Calculated properties

* CsTlPb2F6 (R3, No. 146), under biaxial strain of +0.5% in the (0001) plane: SevenNet-0 (machine-learned potential) atomic volume 22.6 Å^3/atom
* Pb3SnTe4 (P4/mmm, No. 123), +2.4% (001) biaxial strain, out-of-plane dimension fixed: AM05 harmonic average of the effective mass of holes over crystal directions 0.090 m0, mean in-plane stress (negative in compression) 2.616 GPa
* ordered Ga0.8Al0.2N (Cm, No. 8): GFN1-xTB (tight binding) atomic volume 12.8 Å^3/atom
* W8CoPdSi2 (P422, No. 89): revPBE D(E) averaged from about 0.4 eV below to about 0.4 eV above EF 0.514 states/eV per atom
* BaTiO3 (Amm2, No. 38), under biaxial strain of +2.4% in the (001) plane: GGA-PBE atomic volume 14.0 Å^3/atom; vs lab value: unstrained BaTiO3 (Amm2): volume 12.87 Å³/atom (diffraction)
* GaBP2 (R3m, No. 160): PET-MAD-S 1.6 (machine-learned potential) B0 112 GPa
* SnGeS2Se2, nanosheet: r²SCAN a 3.635 Å, b-axis length 6.308 Å, average nearest-neighbour interatomic distance 2.514 Å, vertical distance between the top and bottom atoms 2.986 Å
* TiTaNbC3 (P-3m1), P-3m1 order with 33% unlike pairs: SCAN calculated energy gap 0.00 eV
* tetragonal AgO, under biaxial strain of +1.5% in the (100) plane: PET-OMAD-S+D3(BJ) (machine-learned potential) atomic volume 12.7 Å^3/atom; vs lab value: unstrained AgO (I41/a): volume 13.31 Å³/atom (diffraction)
* hexagonal La2O3 (P-3m1, No. 164), under biaxial strain of +3% in the (0001) plane: PET-OMat-S+D3(BJ) (machine-learned potential) atomic volume 16.5 Å^3/atom; vs lab value: unstrained La2O3 (Ia-3): volume 18.62 Å³/atom (diffraction)
* CdFeSSe (Cm, No. 8): SevenNet-l3i5 (machine-learned potential) (remark: doubtful) B0 56 GPa
* RbYTiO4 (I4mm, No. 107): GGA-PBE (remark: doubtful: it includes the strain energy of another functional's geometry) formation enthalpy -2.79 eV per atom
* AgH2N (I-4, No. 82): HSE calculated min. direct gap 1.177 eV
* Cu6SeS5 (P3m1, No. 156): PET-MAD-S 1.6 (machine-learned potential) formation enthalpy -0.28 eV per atom
* Sn4ZnO5 (R-3m, No. 166): SevenNet-0 (machine-learned potential) atomic volume 15.1 Å^3/atom
* FeNi3 (Pmmm, No. 47): WC D(E) averaged from about 0.2 eV below to about 0.2 eV above EF 1.017 states/eV per atom, average vF 2.740 10⁵ m/s, spin polarisation of the electronic states near the Fermi level -68.51 %, largest atomic spin magnetic moment 2.748 μB; vs lab value: FeNi3 (Cu3Au type, Pm-3m): ordered moment 2.99 μB (for Fe, ordered state)
* ordered HgTe0.5S0.5 (Fmmm, No. 69): r²SCAN D(E) averaged from about 0.2 eV below to about 0.2 eV above EF 0.457 states/eV per atom
* ordered FeSe0.5Te0.5 (P4mm, No. 99), -3.6% (001) biaxial strain, out-of-plane dimension fixed: rev-vdW-DF2 total magnetic moment per atom 0.92 μB/atom
* TaNb2TiC3 (R3m, No. 160): MACE-MPA-0 (machine-learned potential) atomic volume 12.3 Å^3/atom
* ScInAlN3 (Imm2, No. 44), +0.8% axial strain in the [001] direction: SevenNet-l3i5+D3(BJ) (machine-learned potential) atomic volume 10.8 Å^3/atom
* Na2ZnVF7 (Imma, No. 74): r²SCAN largest atomic spin magnetic moment 1.860 μB
* IrMn (C2/m, No. 12), under biaxial strain of +1.5% in the (001) plane: GGA-PBEsol D(E) averaged from about 0.4 eV below to about 0.4 eV above EF 0.888 states/eV per atom, largest atomic spin magnetic moment 2.782 μB, strain energy Es 7.413 meV atom⁻¹, mean in-plane stress (negative in compression) 6.430 GPa
* AuCuCd2Pb2 (F222, No. 22), -3% axial strain in the [001] direction: PET-OMAD-S (machine-learned potential) atomic volume 21.6 Å^3/atom
* GeSiCSn (P3m1): DFT-LDA formation enthalpy 0.44 eV per atom
* ordered Ga0.25Al0.75Sb (R3m, No. 160), under biaxial strain of +0.75% in the (0001) plane: GGA-PBE calculated min. direct gap 0.337 eV
* WMo3Se4Te4 (Imm2, No. 44), under biaxial strain of +2.25% in the (010) plane: HSE calculated min. direct gap 1.273 eV
* CrB-type CaSi: GGA-PBEsol a 4.479 Å, b-axis length 10.66 Å, unit-cell edge length c 3.865 Å, calculated density 2.453 g/cc, average nearest-neighbour interatomic distance 2.741 Å; vs lab value: a = 4.59, b = 10.795, c = 3.91 Å (diffraction, on the paper's own axes), density 2.386 g/cm³ (X-ray)
* rock-salt AlAs (Fm-3m): DFT-LDA D(E) averaged from about 0.2 eV below to about 0.2 eV above EF 0.389 states/eV per atom, average vF 7.575 10⁵ m/s, ΔE relative to the ZB phase 211.8 meV atom⁻¹
* In3NSb2 (Immm), at 4.5 GPa: r2SCAN+D4 atomic volume 21.2 Å^3/atom
* Zn2InAl3O8 (R-3m): BLYP conduction-band effective mass 0.32 m0
* NiAs-type AuSn, -1% axial strain in the [11-20] direction: GGA-PBEsol atomic volume 22.5 Å^3/atom; vs lab value: unstrained AuSn (P63/mmc): volume 22.35 Å³/atom (diffraction)
* Na3As-type Na3Sb, under biaxial strain of +2.4% in the (11-20) plane: GLLB-SC calculated energy gap 1.68 eV; vs lab value: Na3Sb (hexagonal, Na3As type, P63/mmc): band gap 1.1 eV (n-type)